Simulation summary

crystal; symmetry; case; method; remark; result; expt.
rubidium ytterbium selenide RbYbSe₂; R3̄m, #166; -; HSE; -; "lattice constant c 23.81 Å; density 5.841 g/cm³"; a = 4.137, c = 23.643 Å (single crystal, 200 K, single-crystal X-ray diffraction)
chromium selenide bromide (CrSeBr); C2/m, #12; parallel spins; LDA+U; -; net magnetic moment 1.00 μB per atom; -
intermetallic Hf₅Mo₄Fe; P4/mmm, #123; -; SevenNet-l3i5 (machine-learned potential); without LO-TO splitting; highest zone-center phonon frequency 183 cm⁻¹; -
intermetallic Mo₄RhPt₂Ni; Amm2, #38; -; r²SCAN; -; volume 14.6 Å³ per atom; -
C10H18; P21/c; at 1 GPa; HSE06+D3; -; computed smallest direct gap 7.727 eV; -
intermetallic Ta₂W₅; C2/m, #12; -; SevenNet-0 (machine-learned potential); -; formation energy -0.23 eV per atom; -
NpP2; P4/nmm; -; PET-OMat-S (machine-learned potential); -; volume 18.2 Å³ per atom; -
FeB4; Pnnm; -; r2SCAN+rVV10; -; computed band gap 0.00 eV; band gap = 0 eV (a metal, no gap)
Cd₄Cu₂S₅O; C2/m, #12; -; r²SCAN; doubtful: it relaxed to a cell whose proportions differ from the given one's by over 8%; volume 18.7 Å³ per atom; -
MnWS₂Se₂; P3̄m1, #164; -; PBEsol+SOC; -; net magnetic moment 0.48 μB per atom; -
rock-salt indium nitride; -; at 1 gigapascals; vdW-DF-C09; -; volume 12.8 Å³ per atom; InN (P63mc) at ambient pressure: volume = 15.39 Å³/atom (diffraction)
hP12-WB2; P63/mmc; -; HSE; -; bulk modulus 348 GPa; bulk modulus = 349 GPa (powder, ultrasonic)
beta-BaHfP₂O₈; -; -; HSE; -; "onset of strong absorption (10 per μm) 7.067 eV; reflectance at 589 nm 6.125 %; refractive index at 589 nm 1.658; extinction coefficient at 589 nm 0.000; refractive index at 193 nm 1.950; extinction coefficient at 193 nm 0.028"; -
Ca2BiI; R-3m; -; r²SCAN; -; volume 36.0 Å³ per atom; -
Sr2Pt3AuGa4; P-4m2; -; GGA-PBEsol; -; density of states within about 0.2 eV of the Fermi level 0.498 states/eV per atom; -
lead silver tin sulfide PbAg₂SnS₄; I222, #23; -; HSE; -; computed smallest direct gap 1.646 eV; -
hafnium titanium phosphide HfTiP; P6̄2m, #189; uniaxial [112̄0] strain of +0.5%; rMS-RPBEl; -; computed band gap 0.00 eV; -
Cs₄Ag₂AsSb; Amm2, #38; -; vdW-DF-cx; doubtful: it includes the strain energy of another functional's geometry; formation energy -0.40 eV per atom; -
platinum palladium selenide Pt₃PdSe₈; C2/m, #12; -; CHGNet 0.3.0 (machine-learned potential); doubtful: it includes the strain energy of another functional's geometry; energy relative to the R-3m order -0.364 meV/atom; -
nickel cobalt germanide NiCo₄Ge₂; R3̄m, #166; +1.5% biaxial (0001) strain at constant perpendicular cell length; GGA-PBEsol; -; net magnetic moment 0.29 μB per atom; -
intermetallic Ti₂Co₃Ni₂Al₃; P4mm, #99; -; GGA-PBEsol; doubtful: the run may have ended in a false, metastable or unconverged electronic or spin state; "density of states within about 0.2 eV of the Fermi level 0.797 states/eV per atom; largest spin moment on one atom 0.000 μB"; -
Mn2Ag3; I4/mmm; -; GGA-PBEsol; not the ground state; "density of states within about 0.2 eV of the Fermi level 0.534 states/eV per atom; spin polarisation near the Fermi level -41.52 %; largest spin moment on one atom 3.827 μB"; -
Ge₆Si₃C; R3m, #160; -; r²SCAN; -; "lattice constant a 3.827 Å; lattice constant c 46.88 Å; density 4.459 g/cm³; mean distance to the nearest neighbour 2.282 Å; shortest distance from C to its first shell of neighbours 1.989 Å; longest distance from C to its first shell of neighbours 1.989 Å"; -
CoPt4Cu3; I4/mmm; -; r²SCAN; -; net magnetic moment 0.00 μB per atom; -